Computed values

the (011) PdSbO4 surface (P21212) was studied in the study of adsorption in BEEF-vdW (on RPBE's structures), where its spread of the adsorption energy of OH over BEEF-vdW's ensemble equals 0.14 eV, its spread of the adsorption energy of OOH over BEEF-vdW's ensemble equals 0.31 eV and its spread of the adsorption energy of OH less that of OOH over BEEF-vdW's ensemble equals 0.21 eV.
Within r2SCAN+rVV10, the cesium hafnium telluride Cs2HfTe3 (P21/c) is found to have an energy of formation of -1.2 eV per atom.
Within r2SCAN, Tl2W2O7 (P21/c) is found to have a volume of 15 Å³ per atom.
Experimentally, Au (Fm-3m) has a volume of 16.96 Å³/atom (diffraction). Within r2SCAN+rVV10, gold (Au) (R-3) is found to have a volume of 18 Å³ per atom.
Within r2SCAN, the (21-1) surface of Pb3HfO8 (P2/c) is found to have an adsorption energy of H on an anion of -2.30 eV.
Within r2SCAN, the iron ruthenium germanide FeRuGe3 (P-4c2) is found to have a calculated band gap of 0.2 eV.
Within r2SCAN, GaSiO3 (P-31m) is found to have a calculated band gap of 4.6 eV.
Within r2SCAN, MgHf2TiN4 (P-6m2) is found to have a bulk modulus of 222 GPa.
CaLaTaO4F2 (C2/c) was studied in r2SCAN, where its density equals 5.89 g/cm³ and its cohesive energy equals 6.72 eV/atom.
In experiments on GeO2 (P42/mnm), the volume is 9.20 Å³/atom (diffraction). argutite (germanium dioxide) was studied in HSE06, where its volume equals 9 Å³ per atom.
the Zr-Pd-Sn compound Zr8Pd9Sn7 (F-43m) was studied in r2SCAN, where its density equals 8.18 g/cm³, its cohesive energy equals 5.14 eV/atom and its states at Fermi level equals 0.265 per eV per atom.
the titanium tantalum tungsten oxide Ti3Ta2WO14 (P21/m) was studied in r2SCAN+rVV10, where its volume equals 12 Å³ per atom.
Within r2SCAN+U, the lanthanum nickel oxide La2Ni2O5 (C2/c) is found to have a bulk modulus of 135 GPa.
Re6C2N (Cmcm) was studied in r2SCAN, where its density equals 18.57 g/cm³, its energy above competing phases equals -3 meV/atom, its cohesive energy equals 7.34 eV/atom and its states at Fermi level equals 0.24 per eV per atom.
Within r2SCAN, the (0001) surface of Be2HfN2 (R-3m) is found to have a surface energy of 0.1 J/m².
Ag3Al2Si3BO12 (C2) was studied in HSE06, where its energy of formation equals -2.3 eV per atom.